First-principles data

Mn2IrO6 in P-42_1m, #113; r2SCAN+U; mass density 7.54 g/cc; E_compound − E_competing phases 10 meV atom⁻¹; N(E_F) 0.03 per eV per atom
Hf4VC3S2 in P-3m1, #164, (10-14) face; GGA-PBEsol; electron work function 3.79 eV
Fe3CrMo2O12 in P-1; r2SCAN+U; volume 11.7 Å3/atom
Ni3SnO5 in P-31m; r2SCAN+U+rVV10; formation enthalpy -1.18 eV per atom
NaV2O4 in Cmcm, #63; r²SCAN; volume 9.9 Å3/atom; vs experimental value: NaV2O4 (C2/c): volume 11.58 Å³/atom (293 K, diffraction)
NaCuTe in F-43m, (100) surface; r2SCAN+rVV10; ionisation energy 3.22 eV
CoNiCu in P-3m1, #164, double counting: fixed, bands: pbesol, kelvin: 600; PBEsol+DMFT at 600 K with a fixed double counting; magnetic-ion character at the poorer band edge in DMFT, set to 0 if gapless or if a wide band determines the gap 0.00 %
Cu3O2F2 in P2_1/c, #14; r2SCAN+U+rVV10; volume 10.2 Å3/atom
BaMnO3 in P-6m2, #187; HSE; mean altermagnetic spin-splitting energy calculated with the HSE06 hybrid functional 0.006 eV
AgGaSnO2 in P1, #1; r2SCAN+rVV10; formation enthalpy -1.30 eV per atom
CaGe2Bi2 in P-1, #2; r²SCAN; mass density 7.05 g/cc; E_compound − E_competing phases 58 meV atom⁻¹; cohesive energy E_c 3.20 eV per atom; N(E_F) 0.18 per eV per atom
Ta3SiBi2 in C2; r2SCAN+rVV10; formation enthalpy -0.22 eV per atom
AlTi3N5 in P3m1; r²SCAN; mass density 4.16 g/cc; E_compound − E_competing phases 70 meV atom⁻¹; cohesive energy E_c 6.24 eV per atom; N(E_F) 0.26 per eV per atom
InGaSnGe2Te in Pmma, #51, (102) face; r2SCAN+rVV10; E_surf 0.76 J/m^2
KCN in Cc, #9; r²SCAN; mass density 1.60 g/cc; E_compound − E_competing phases 123 meV atom⁻¹; cohesive energy E_c 4.79 eV per atom; vs experimental value: KCN (cubic, Fm-3m): density 1.52 g/cm³
NdW2O7 in I4/mmm, #139, (001) face; r²SCAN; electron work function 6.24 eV
Sr2YMn2FeO9 in P-3c1, #165; r2SCAN+U; bulk elastic modulus 185 GPa
Ta4Mn5CoAl2 in C2/m, (11-3) surface; r²SCAN; E_surf 2.59 J/m^2
Ag2Cd5SnO8 in I4/mmm, #139; r²SCAN; formation enthalpy -1.02 eV per atom
Ag3ScZrTe5 in P-1; r2SCAN+rVV10 (remark: without spin-orbit coupling); computed electronic band gap 0.11 eV
InAlNbTe5 in P2_1, #4; r2SCAN+rVV10 (remark: the magnetic order is undecided); net magnetization 0.12 μB per atom
Na2Mn2GeTe5 in Pnma, #62; r²SCAN; max. atomic moment 4.29 μB; saturation magnetization 0.00 T; energy by which FM order is favored over the best competing order -109.1 meV per magnetic atom
BaWC2 in P1, #1; r2SCAN+rVV10; formation enthalpy 0.04 eV per atom
MnGa in Pmma; r²SCAN; mass density 7.26 g/cc; cohesive energy E_c 3.21 eV per atom; N(E_F) 0.468 per eV per atom
ScNbO3 in R-3, #148; r²SCAN (remark: the magnetic order is undecided); max. atomic moment 0.12 μB; saturation magnetization 0.06 T
Ti3NbMn6Al2 in P3m1, #156, (11-21) face; r²SCAN; E_surf 2.13 J/m^2
Na4PbO4 in Cmcm, #63; HSE; computed minimum direct band gap 2.88 eV; computed band gap in the presence of spin-orbit coupling 2.89 eV
Cs8MoAs14S4 in C2, #5; r2SCAN+rVV10; net magnetization 0.00 μB per atom
monoclinic N2O4 in P21/c, (10-2) surface; r2SCAN+rVV10; E_surf 0.15 J/m^2
Li4CoFeS4 in Pm, #6; r²SCAN; volume 17.4 Å3/atom
Sr2RhGa in R3m, #160; r2SCAN+rVV10; volume 32.4 Å3/atom
RuV2O7 in Cmmm, #65; r2SCAN+rVV10; mass density 3.63 g/cc; cohesive energy E_c 5.73 eV per atom